Computed values

The (110) surface of CsBaIrH6 (F-43m, cubic) (slab thickness = 11.7 Å) was studied in DFT-PBEsol, where its ionization energy equals 4.14 eV.
Within WC, the (11-20) surface of LuTlPo2 (R-3m, rhombohedral) (slab thickness = 6.6 Å) is found to have a calculated VBM–CBM gap of 0.35 eV.
The (100) surface of MnFeCoNi (I-4m2, tetragonal) (slab thickness = 6.9 Å) was studied in HSEsol, where its electronic DOS in a window of about ±0.2 eV centered on the Fermi energy equals 0.269 states/eV per atom, its spin polarization near the Fermi level equals -23.78 % and its highest spin moment of any atom equals 4.137 Bohr magnetons.
Within DFT-PBEsol, SrPt2Ge (P6_3/mmc, hexagonal) is found to have an electronic DOS in a window of about ±0.2 eV centered on the Fermi energy of 0.468 states/eV per atom.
Within DFT-HSE06, Cd7ZnSeTe7 (Cm, monoclinic) is found to have a calculated max. energy gap near EF of 1.245 eV and a calculated E_gap (HOMO-LUMO) of 1.245 eV.
Within DFT-r2SCAN, the (11-20) surface of Mg4IrPtIn2 (P-6m2) (9.2 Å film) is found to have a nearest-neighbor distance averaged over all atoms of 2.684 Å, a slab thickness d between the centres of the outermost atoms of 7.794 Å and a smallest interatomic separation of 2.599 Å.
A 2D sheet of LiCrBr4 (P2/m, monoclinic) (3 monolayers) was studied in r²SCAN+rVV10, where its ionization energy equals 6.72 eV.
Within B3LYP, Zr on the Sn site in chalcopyrite CdSnAs2 (I-42d, tetragonal) (12.5% Zr substitution) is found to have a calculated max. energy gap near EF of 0.909 eV and a calculated E_gap (HOMO-LUMO) of 0.909 eV. As measured, undoped CdSnAs2 (chalcopyrite, I-42d) has a band gap of 0.26 eV (0 K).
Within HSE06+D3, a neutral H vacancy (site 1 of 2) in LiH3O2 (C2/m) (48-atom cell) (remark: doubtful: two programs disagree under rVV10) is found to have a highest spin moment of any atom of 0.600 Bohr magnetons.
Within DFT-PBEsol, Ti5Mo3N4 (Pmm2, orthorhombic) is found to have an electronic DOS in a window of about ±0.4 eV centered on the Fermi energy of 0.678 states/eV per atom.
Within DFT-r2SCAN, N on the Si site (site 2 of 4) in SnSi2 (P2/m, monoclinic) (substituted fraction x = 1/16) is found to have a substitution energy of 1.09 eV.
Within DFT-r2SCAN, the (110) surface of anatase-type ZrO2 (I41/amd) (4.2 Å film) is found to have a calculated VBM–CBM gap of 3.24 eV. As measured, bulk ZrO2 (phase not stated) has a band gap of 5.8 eV.
A neutral Ca vacancy in Ca2Pt3Cu (R-3m) (24-atom cell, from the pure elements) was studied in DFT-PBEsol, where its energy of formation equals 2.41 eV.
Within DFT-HSE06, a neutral Ru-on-Ti antisite in Ti3Ru2Sn3 (P-62m) (24-atom cell) is found to have an electronic DOS in a window of about ±0.4 eV centered on the Fermi energy of 0.411 states/eV per atom.
Co6Pd3PtNi6 (Fmm2, orthorhombic) was studied in DFT-r2SCAN, where its formation enthalpy equals -0.01 eV atom⁻¹.
Within r²SCAN+SOC, a neutral vacancy on the Cu sublattice (5-fold site) in La2Cu2P3 (P-1, triclinic) (calculated in a cell of 28 atoms) is found to have an electronic DOS in a window of about ±0.4 eV centered on the Fermi energy of 0.365 states/eV per atom.
Within SevenNet-l3i5 (machine-learned potential), the (110) surface of HfRuFeGa (F-43m, cubic) (slab thickness = 4.3 Å) is found to have a surface energy σ of 1.77 J m-2.
Within rev-vdW-DF2, the (001) surface of PbSeO4 (P2_1/c, monoclinic) (slab thickness = 10.5 Å) is found to have a calculated smallest valence-to-conduction band gap at the same k-point of 3.563 eV. When bulk PbSeO4 (P21/c) is measured, the band gap is 4.3 eV (powder, diffuse reflectance).
Within optPBE-vdW, LaFe2AsN (Cmcm, orthorhombic) is found to have an electronic DOS in a window of about ±0.4 eV centered on the Fermi energy of 0.751 states/eV per atom.
Within HSE06+D3(BJ), a 2D sheet of La2PbI2 (P-3m1, trigonal) (2 monolayers) is found to have an electron effective mass m* of 0.25 m_e.
Within DFT-r2SCAN, Cu2CdHg3Ga2Se8 (C2, monoclinic) is found to have a mean Hg–neighbor distance (4 nearest neighbors) of 2.672 Å and a mean Cd–neighbor distance (4 nearest neighbors) of 2.650 Å.
Within DFT-r2SCAN, the (10-11) surface of BaMg2Ag2Ga2 (R-3m, rhombohedral) (slab thickness = 11.6 Å) is found to have an E_vac − EF of 3.44 eV.
The (11-20) surface of Hg2Zn3Te5 (R3m, rhombohedral) (slab thickness = 6.6 Å) was studied in DFT-r2SCAN, where its ionization energy equals 5.33 eV.
Within DFT-r2SCAN, Cl on the Se site in Rh3Bi2Se2 (C2/m, monoclinic) (substituted fraction x = 1/8) is found to have an a of 11.58 Å, a unit-cell parameter b of 8.386 Å, a c of 8.351 Å, a ⟨d⟩ from the doped site to its 3 NNs of 2.438 Å and a relative change in volume per atom of -0.615 %.